compound, symmetry, system, theory, calculated energy band gap [eV], observed
YRhC2, Amm2, -2% uniaxial strain along [010], r2SCAN+D3(BJ)-ATM+SOC, 0.00, -
SrScGa, P4/nmm, on the lattice of SrScSn, DFT-PBEsol, 0.00, -
K2Li2SnTe4, Fmm2, "+3.6% biaxial strain in the (001) plane, other dimensions held", HISS, 2.10, -
Ag3Si, P63/mmc, -, HSE12s, 0.00, -
Co3Ni5, P2/m, -, DFT-PBEsol, 0.00, -
SrAl2Te2Se2, Pnc2, -, DFT (r2SCAN), 2.65, -
InAlO3, R3m, at 3 GPa, MS2, 2.60, -
h-MgO, P63/mmc, +1.5% biaxial strain in the (11-20) plane, HLE16, 5.14, "unstrained MgO (rock-salt, Fm-3m): band gap 8.0 eV (approximate value)"
Y3SbTe2, Immm, -, r2SCAN+D3(BJ), 0.00, -
Li2MgZnN2, R3m, +1.5% shear strain between [11-20] and [1-100], r2SCAN+D4, 1.91, -
CaTlSeCl, R3m, on the lattice of CaTlSeBr, hybrid DFT (HSE06), 3.18, -
AlPS4, I-4, -, B1WC, 3.51, -
LuRuZn2, I4/mmm, -, DFT-PBEsol, 0.00, -
InGa4PAs4, Cm, -, hybrid DFT (HSE06), 1.24, -
Co7Al2, P-3m1, -, hybrid DFT (HSE06), 0.00, -
Al4PAs3, P3m1, -, DFT-PBEsol, 1.56, -
InP3Sb4, Cm, on the lattice of InB3Sb4, hybrid DFT (HSE06), 0.00, -
Au2GeTe3, Cmc21, on the lattice of Au2SiTe3, HSEsol, 0.88, -
BaSrNb2O6, Fm-3m, at 2.5 GPa, DFT-PBEsol, 0.00, -
ScZrIn, P63/mmc, -, hybrid DFT (HSE06), 0.00, -
Li2PtO3, C2/m, -, hybrid DFT (HSE06), 3.74, band gap 2.3 eV (UV-visible reflectance)
L12 Pt3In, -, +0.8% biaxial strain in the (111) plane, hybrid DFT (HSE06), 0.00, "unstrained Pt3In (Cu3Au type, Pm-3m): band gap 0 eV (a metal, no gap)"
greenockite (CdS), -, -, DFT-PBEsol, 1.09, band gap 2.5 eV (298 K)
Mg2PbSiSb4, I-4, -, hybrid DFT (HSE06), 0.68, -